LaZn$_3$Si (Fmm2, orthorhombic) / SOGGA / calculated band gap: 0.00 eV
WPtAl (P4/nmm, tetragonal) / HISS+SOC / calculated band gap: 0.00 eV
Mg$_2$CoSn (P6$_3$/mmc, hexagonal), uniaxial [11$\bar{2}$0] strain of -1% / PBEsol / calculated band gap: 0.00 eV
Ag$_2$PbI$_4$ (C2/m, monoclinic) / HSE06 / calculated band gap: 3.11 eV
CaIn$_2$P$_2$ (R$\bar{3}$m, rhombohedral) / LDA / calculated band gap: 0.40 eV
Nb$_2$PtAu (Cmmm, orthorhombic) / HSE06 / calculated band gap: 0.00 eV
LaCo$_2$Ga (R$\bar{3}$m, rhombohedral) / HSE06 / calculated band gap: 0.00 eV
ordered ZrTe$_{0.5}$Se$_{0.5}$ (Imma, orthorhombic) / HISS / calculated band gap: 0.00 eV
CuCd$_2$InSe$_4$ (Cm, monoclinic), under biaxial strain of +1% in the (010) plane / PBEsol / calculated band gap: 0.00 eV [observed: unstrained CuCd2InSe4 (alloy, F-43m): band gap 1.05 eV]
YRu$_2$Zn$_2$C (P4/mmm, tetragonal) / r2SCAN+SOC / calculated band gap: 0.00 eV
In$_3$Ga$_3$P$_5$As (P3m1, trigonal) / HSE12 / calculated band gap: 1.33 eV
MnNi3Ga2 (P-3m1), -0.75% biaxial strain in the (0001) plane / AM05 / calculated band gap: 0.00 eV
gallium(II) sulfide (R$\bar{3}$m, rhombohedral), uniaxial [0001] strain of -1% / TPSSh / calculated band gap: 2.22 eV [observed: GaS (3-layer polytype, R-3m): band gap 2.55 eV (film, room-temperature photoluminescence)]
CoSnCl$_5$F (P1, triclinic) / HSE06 / calculated band gap: 3.41 eV
hafnium diselenide (Pca2$_1$, orthorhombic) / PBEsol0 / calculated band gap: 2.07 eV [observed: HfSe2 (1T): band gap 1.1 eV (indirect)]
CsK$_2$TlCl$_4$ (P2/m, monoclinic) / B3PW91 / calculated band gap: 5.55 eV
Li2MgTiSe4 (P2/m), on the lattice of Li2MgZrSe4 / SCAN0 / calculated band gap: 1.85 eV
Mg$_2$SnPbPAs$_3$ (P1, triclinic) / LDA / calculated band gap: 0.17 eV
MgZnSeTe (Cc, monoclinic) / r2SCAN / calculated band gap: 2.37 eV
VH$_4$O$_2$Cl$_2$ (C2/m, monoclinic) / HSE06 (remark: not the ground state) / calculated band gap: 3.79 eV
WPtCu (P$\bar{6}$m2, hexagonal) / PBEsol / calculated band gap: 0.00 eV
Heusler NbCo$_2$Al (Fm$\bar{3}$m, cubic) / HSE06 / calculated band gap: 0.00 eV
ScSbO$_4$ (Cmmm, orthorhombic) / HSE06 / calculated band gap: 3.38 eV
TiIrPtCo (Pmmm, orthorhombic) / optB88-vdW / calculated band gap: 0.00 eV